Computed values

μ-Co6Ta7, +3% [0001] uniaxial strain; GGA-PBEsol; volume: 14 Å³ per atom
Ag2CaSn2Y (space group No. 164); r²SCAN; volume: 25 Å³ per atom
Cd5MgS3Te3 (space group No. 8); GGA-PBEsol; volume: 29 Å³ per atom
LiNiC2O6 (space group R-3); GGA-PBEsol; volume: 9 Å³ per atom
TlKIn2O2 (space group Cm), at 4 GPa; GGA-PBEsol; volume: 19 Å³ per atom
Cu3SbTe4 (space group No. 215); MACE-MPA-0 (machine-learned potential); volume: 29 Å³ per atom
Ir3Mo2 (space group No. 156), external pressure of 12 GPa; GGA-PBEsol; volume: 14 Å³ per atom
Al2NP (space group No. 160), external pressure of 4 GPa; HSE; volume: 14 Å³ per atom
Y8AsP3Sb4 (space group I4/mmm); HSE; volume: 27 Å³ per atom
Ti4ZnRh (space group P4/nmm); GGA-PBEsol; volume: 15 Å³ per atom
Zr4MoGa3 (space group I4/mcm), at 16 GPa; GGA-PBEsol; volume: 17 Å³ per atom
Au2BaP4 (space group No. 70), external pressure of 6 GPa; PET-OMAD-S (machine-learned potential); volume: 20 Å³ per atom [experiment: Au2BaP4 (Fddd) at ambient pressure: volume = 22.54 Å³/atom (293 K, diffraction)]
AlCuW (space group No. 74); GGA-PBEsol; volume: 13 Å³ per atom
Ba3SrNi2P2O12 (space group P-4m2); GGA-PBEsol; volume: 12 Å³ per atom
MoNb (space group No. 65); PET-OMAD-S (machine-learned potential); volume: 16 Å³ per atom
LaZn3Al (space group I4mm), at 4 GPa; SevenNet-0 (machine-learned potential); volume: 19 Å³ per atom
Ga2GeO6Si (space group No. 157), external pressure of 3 GPa; r²SCAN; volume: 12 Å³ per atom
CoN (space group No. 216), +1% (110) biaxial strain; BLYP; volume: 10 Å³ per atom
As3Ir4La2Mn (space group No. 115); r²SCAN (remark: not the ground state; doubtful); volume: 19 Å³ per atom
CoCuNb4W2 (space group No. 166); GGA-PBEsol; volume: 16 Å³ per atom
Cl3K (space group No. 166); vdW-DF-cx; volume: 38 Å³ per atom
Sb2Tl (space group No. 191); r²SCAN; volume: 29 Å³ per atom
Mg2Ge (space group P4/nmm); LAK; volume: 20 Å³ per atom
AlB2 (space group No. 191), +2% [1-100] uniaxial strain; HSE12; volume: 9 Å³ per atom